Calculated properties

Calculations on CsCuThTe3 [Cmcm] with r2SCAN+rVV10 yield a shear modulus of 15 GPa and a Young's modulus of 37 GPa. Calculations on Sc2Hf4Pd16Si7 [P4/mmm] with LDA yield a shear modulus of 77 GPa and a Young's modulus of 205 GPa. With r2SCAN, we obtain for Au₂LuCsSb₂ [#194] a shear modulus of 18 GPa and a Young's modulus of 47 GPa. With r2SCAN, we obtain for GaFe₂ [#139] a shear modulus of 65 GPa and a Young's modulus of 172 GPa. With r2SCAN, we obtain for Y2Zr6N9 [P-31m] a shear modulus of 139 GPa and a Young's modulus of 341 GPa. Calculations on Al₆GaSb₇ [#146] with r2SCAN+rVV10 yield a shear modulus of 33 GPa and a Young's modulus of 82 GPa. Calculations on Ti₂CN [#51] with r2SCAN yield a shear modulus of 213 GPa and a Young's modulus of 511 GPa. Experiment gives Ti2CN (alloy, Fm-3m) a Young's modulus of 430 GPa (sound velocity). With r2SCAN+rVV10, we obtain for cristobalite-type boron arsenate a shear modulus of 47 GPa and a Young's modulus of 112 GPa.